Calculated properties

- ordered Ga<sub>0.5</sub>Al<sub>0.5</sub>Cl<sub>2</sub> (space group Pnna): DFT-r2SCAN atomic volume 27.7 Å^3/atom
- HfNbONS2 (space group P21): r2SCAN+rVV10 atomic volume 14.7 Å^3/atom
- ordered Hf<sub>0.25</sub>Ti<sub>0.75</sub> (space group P6<sub>3</sub>/mmc): DFT-r2SCAN atomic volume 18.6 Å^3/atom
- HfSnS<sub>3</sub> (space group R-3): DFT-r2SCAN atomic volume 25.7 Å^3/atom; vs experiment: HfSnS3 (Pnma): volume = 23.42 Å³/atom (diffraction)
- MgTi2NbN4 (space group Cmmm): DFT-r2SCAN atomic volume 9.9 Å^3/atom
- Ca<sub>2</sub>HgAsP (space group Cmc2<sub>1</sub>): DFT-r2SCAN atomic volume 24.3 Å^3/atom
- V<sub>2</sub>SiAs (space group P-6m2): DFT-r2SCAN atomic volume 15.1 Å^3/atom
- Cu<sub>2</sub>HgSnSe<sub>4</sub> (space group P-4m2): r2SCAN+rVV10 atomic volume 24.6 Å^3/atom; vs experiment: Cu2HgSnSe4 (I-42m): volume = 24.25 Å³/atom (diffraction)